cubic AgI (space group F-43m) (after r2SCAN+rVV10 structural relaxation) was studied in HSE (remark: on the structure from r²SCAN+rVV10, of the electrons alone, at long wavelengths), where its optical index n equals 2.10 and its n_max − n_min equals 0.000. Measurements on it find a refractive index of 2.22 (sphalerite, at 589 nm). Measurements on AgI (iodyrite, P63mc) find a size of the birefringence of 0.01 (single crystal, at 589 nm). monoclinic Ca3ZrSi2O9 (space group P21/c) was studied in PBE0 (remark: of the electrons alone, at long wavelengths), where its optical index n equals 1.72 and its n_max − n_min equals 0.0267. In the lab, it shows a refractive index of 1.67 (baghdadite, single crystal, at 589 nm, greatest principal value, natural, about 11% Ti on Zr site). Within r²SCAN, cubic diamond (C) (after r2SCAN+rVV10 structural relaxation) (remark: of the electrons alone, at long wavelengths) is found to have an optical index n of 2.40 and a n_max − n_min of 0.000. Experiment gives it a refractive index of 2.41 (diamond, at 600 nm). Experiment gives C (graphite, P63/mmc) a size of the birefringence of 0.5 (single crystal). Within r2SCANh, tetragonal KN3 (space group I4/mcm) (remark: of the electrons alone, at long wavelengths) is found to have an optical index n of 1.56 and a n_max − n_min of 0.219. In the lab, KN3 (I4/mcm) shows a size of the birefringence of 0.14 (at 589 nm, approximate value). Y3Ga5O12 (space group Ia-3d) was studied in B3LYP (remark: of the electrons alone, at long wavelengths), where its optical index n equals 1.91 and its n_max − n_min equals 0.000. When it is measured, the refractive index is 1.916 (at 1086.7 nm, minimum deviation). Within HSE, orthorhombic BaSm2ZnO5 (space group Pnma) (remark: of the electrons alone, at long wavelengths) is found to have an optical index n of 2.02 and a n_max − n_min of 0.0236. Within r²SCAN, rock-salt MgS (space group Fm-3m) (after r2SCAN+rVV10 structural relaxation) (remark: of the electrons alone, at long wavelengths) is found to have an optical index n of 2.21 and a n_max − n_min of 0.000. Measurements on it find a refractive index of 2.27 (halite structure, at 589 nm). wolframite-type MgWO4 was studied in r²SCAN (remark: of the electrons alone, at long wavelengths), where its optical index n equals 2.02 and its n_max − n_min equals 0.215. Experiment gives it a refractive index of 2.0478 (at 633 nm, middle principal value, prism coupler).